Calculated properties

Compound, Space group, System, observed, Functional, Remark, Result
trigonal ordered In0.5Sc0.5N, "P-3m1, No. 164", -, -, HSE06, doubtful, hole effective mass (harmonic mean over directions) 0.351 m0
monoclinic CCl3F3Si, "C2/m, No. 12", +1.6% uniaxial strain along [100], -, r2SCAN+D3(BJ)-ATM, doubtful, hole effective mass (harmonic mean over directions) 2.861 m0
SrCaCu4O6, P21/m, -, -, PBEsol, -, enthalpy of formation -1.38 eV/atom
orthorhombic ordered CuIn0.5Al0.5Se2, "Fmm2, No. 42", -, -, r2SCAN, -, computed E_gap 0.44 eV
orthorhombic AgZn5, "Cmmm, No. 65", -2.4% biaxial strain in the (001) plane, -, vdW-DF-cx, -, density of states N(E) averaged over approximately EF ± 0.2 eV 0.295 states/eV per atom
tetragonal Hf2ZrPbO8, "P-42m, No. 111", -, -, DD-PBE0, -, computed smallest valence-to-conduction band gap at the same k-point 3.831 eV; median optical transition energy E_med 9.497 eV
tetragonal V3AuN, "P4/mmm, No. 123", on the lattice of Mn3AuN, -, MGGAC, -, density of states N(E) averaged over approximately EF ± 0.4 eV 0.828 states/eV per atom
tetragonal Hf8Ru3Pd, "P4/mmm, No. 123", -, -, PBEsol, -, density of states N(E) averaged over approximately EF ± 0.4 eV 0.899 states/eV per atom; Voigt–Reuss–Hill shear modulus 73.58 GPa; E_Hill 191.1 GPa; elastic tensor component C11 279.7 GPa; elastic tensor component C13 117.2 GPa; elastic tensor component C33 207.7 GPa
Cu3AuS2, R32, +1.5% uniaxial strain along [0001], -, HSE06, -, computed E_gap 1.77 eV
TiTe2, Cmce, -, -, r2SCAN+rVV10, -, density of states N(E) averaged over approximately EF ± 0.2 eV 0.426 states/eV per atom
hexagonal Ba3Mg3In2Ga, "P-62m, No. 189", -, -, SOGGA, -, volume 30.7 A^3/atom
Fe6BSi2, P-62m, -1.5% biaxial strain in the (0001) plane, -, PBEsol, -, magnetization M 1.33 μB/atom
orthorhombic BaCa2Sn, "Cmcm, No. 63", -, -, r2SCAN, -, θD from elastic constants 186.7 K
CaHgPH, R-3m, -, -, MACE-MPA-0+D3(BJ) (machine-learned potential), -, volume 18.3 A^3/atom
C15H7Cl2N4O2, P21/c, -, -, rVV10, without LO-TO splitting, ω_max(Γ) 3170 cm-1
rhombohedral ordered SrSi0.5Ge0.5H6, "R-3m, No. 166", -1.2% biaxial strain in the (0001) plane, -, DD-RSH-CAM, -, computed E_gap 2.73 eV
orthorhombic IrCo3, "Imm2, No. 44", -, -, AM05, -, magnetization M 1.27 μB/atom
cubic MnCu2Ga, "Fm-3m, No. 225", started as Fm-3m, -, PBEsol, -, bulk modulus K 139 GPa
orthorhombic BaAu2HfTe4, "I222, No. 23", -, -, optB86b-vdW, -, computed E_gap 1.20 eV
tetragonal K2CdSiTe4, "I-42m, No. 121", +3% biaxial strain in the (110) plane, -, PET-MAD-S 1.6 (machine-learned potential), -, volume 34.6 A^3/atom
rhombohedral NaCl, "R3m, No. 160", -1.5% biaxial strain in the (11-20) plane, "unstrained NaCl (Fm-3m): volume = 21.99 Å³/atom (293 K, diffraction)", PBEsol, -, volume 29.0 A^3/atom
orthorhombic ordered Si1.5Ge0.5C, "Cmc21, No. 36", +0.5% uniaxial strain along [100], -, HSE06, -, cell length a 10.06 Å; cell parameter along the b axis 5.756 Å; cell length c 5.446 Å; D_calc 3.808 g cm⁻³; mean nearest-neighbor separation 1.987 Å; minimum first-shell coordination distance d_min of C 1.915 Å
tetragonal Ba2AgAu4Sb3, "P-4m2, No. 115", +0.75% uniaxial strain along [110], -, r2SCAN, -, cell length a 4.862 Å; cell length c 11.02 Å; D_calc 9.792 g cm⁻³; mean nearest-neighbor separation 2.932 Å; minimum first-shell coordination distance d_min of Ag 2.789 Å; maximum distance from Ag to its first-shell neighbors 2.789 Å
D03-ordered Fe3Al, -, -, "ordered moment = 1.46 μB (D03, for Fe, Fe1 site)", TM, -, density of states N(E) averaged over approximately EF ± 0.2 eV 0.875 states/eV per atom; avg. Fermi velocity vF 2.578 10⁵ m/s; spin polarization near the Fermi level -50.34 %; maximum site-projected spin moment 2.339 μ_B
SrZnOTe, P63mc, -, -, MACE-MPA-0 (machine-learned potential), -, Voigt–Reuss–Hill shear modulus 20.43 GPa; E_Hill 52.76 GPa; elastic tensor component C11 82.53 GPa; elastic tensor component C12 33.75 GPa; elastic tensor component C13 22.83 GPa; elastic tensor component C33 62.30 GPa
tetragonal Hf2ZrSiO8, "P-42m, No. 111", on the lattice of Hf2ZrTiO8, -, r2SCAN, doubtful, hole effective mass (harmonic mean over directions) 3.349 m0
orthorhombic OsP4, "C2221, No. 20", -, -, MACE-MPA-0 (machine-learned potential), -, volume 15.7 A^3/atom
monoclinic Ag7Al3, "C2/m, No. 12", -, -, EAM (force field), without LO-TO splitting, ω_max(Γ) 241 cm-1
orthorhombic ordered Ta0.5Nb0.5N, "Pmm2, No. 25", Pmm2 order with 25% unlike pairs, -, PBEsol, -, volume 11.2 A^3/atom
monoclinic Co3PtNi2, "P2/m, No. 10", -, -, PBEsol, -, magnetization M 1.13 μB/atom
BaYSe2H, P4/mmm, -, -, mBEEF, -, volume 27.0 A^3/atom
SnS, -, "nanosheet, on the lattice of SnSe", -, HSE06@PBE, -, ionization energy 5.20 eV